Computed values

Crystal; Space group; System; Functional; Remark; Result; expt.
ordered Ba0.5Ca0.5SnO3; Imm2; -; HSE06; -; calculated direct gap E_g,dir 3.404 eV; -
c-boron monoarsenide; -; under uniaxial strain of -3% in the [001] direction; HISS; -; "calculated direct gap E_g,dir 4.195 eV; total energy per atom referenced to zero strain 10.93 meV atom⁻¹; σ (uniaxial, tension positive) -8.607 GPa"; unstrained BAs (F-43m): smallest direct gap = 4.12 eV (298 K, ellipsometry)
cinnabar (mercuric sulfide); -; -; rev-vdW-DF2; -; volume 24.3 Å3/atom; volume = 23.55 Å³/atom (diffraction)
Ti4HfSc; P-6; -; r²SCAN+SOC; -; volume 19.1 Å3/atom; -
Ti2GaC; R-3m; -; HSE06; -; lowest zone-center optical phonon frequency (negative if imaginary) 132.3 cm⁻¹; -
In2Sc2C; R-3m; -; PBEsol; without LO-TO splitting; ω_max(Γ) 500 cm⁻¹; -
CaNi2Sn2O7; I4/mmm; -; r²SCAN; not the ground state; volume 11.7 Å3/atom; -
wurtzite-kesterite CZSiS; -; biaxial ε_∥ = +1.2%, (100) plane; r²SCAN; -; "total energy per atom referenced to zero strain 2.188 meV atom⁻¹; average in-plane normal stress (+ tensile, − compressive) 1.613 GPa"; -
ordered Na1.5Li0.5SrO2; Cm; -; LDA; -; calculated E_gap 2.80 eV; -
AlGa2Tl2Sb5; R3m; -; r²SCAN; without LO-TO splitting; ω_max(Γ) 309 cm⁻¹; -
GaHf3; Pm-3n; -; HSE06; doubtful: it includes the strain energy of another functional's geometry; ΔH_f -0.18 eV per atom; -
SnTi2S2Se4; P3m1; -; rVV10; -; "elastic modulus C33 39.67 GPa; elastic modulus C44 9.53 GPa; VRH Poisson's ratio 0.265"; -